Simulation summary

Task: estimate the hybrid DFT (HSE06) result for the Nb-Cr-Mo compound Nb₂Cr₃Mo (R3̄m, No. 166).
Answer: bulk modulus B_0 253 GPa

Q: What does DFT (r2SCAN) give for NaRuF6 (R-3) (-1% biaxial strain in the (0001) plane)?
A: The lattice parameter a is 5.179 Å, the cell parameter along the c axis is 14.84 Å, the ρ_calc is 3.442 g cm⁻³, the mean nearest-neighbour (NN) spacing is 1.919 Å, the shortest Ru–neighbor distance in the first coordination shell is 1.867 Å and the longest Ru bond length in the first coordination shell is 1.867 Å.
When unstrained NaRuF6 (R-3) is measured, a = 5.31, c = 14.77 Å (powder XRD).

Q: What does hybrid DFT (HSE06) give for SrAg2S2 (I4/mmm)?
A: The computed direct gap E_g,dir is 1.692 eV.

Task: estimate the DFT (r2SCAN) result for Ni₃C (nickel carbide) (R3̄c, No. 167).
Answer: electronic DOS in a window of about ±0.2 eV centered on the Fermi energy 0.625 states/eV per atom

Task: estimate the GFN1-xTB (tight binding) result for SnSi₇ (tin silicide) (Pm, No. 6).
Answer: computed energy band gap 0.00 eV

Q: What does r²SCAN+rVV10+SOC give for CsAg₂RhF₆ (cesium silver rhodium fluoride) (R3̄, No. 148) (ε_[112̄0] = +0.8%, uniaxial)?
A: The average volume per atom is 17.1 Å3/atom.

Task: estimate the PET-MAD-S 1.6 (machine-learned potential) result for In₂Se (indium selenide) (R3̄m, No. 166) (remark: without LO-TO splitting).
Answer: highest-frequency Γ mode without LO–TO splitting 144 1/cm

Q: What does hybrid DFT (HSE06) give for YSc₃In₂N₆ (yttrium scandium indium nitride) (P3m1, No. 156) (remark: without LO-TO splitting)?
A: The highest-frequency Γ mode without LO–TO splitting is 655 1/cm.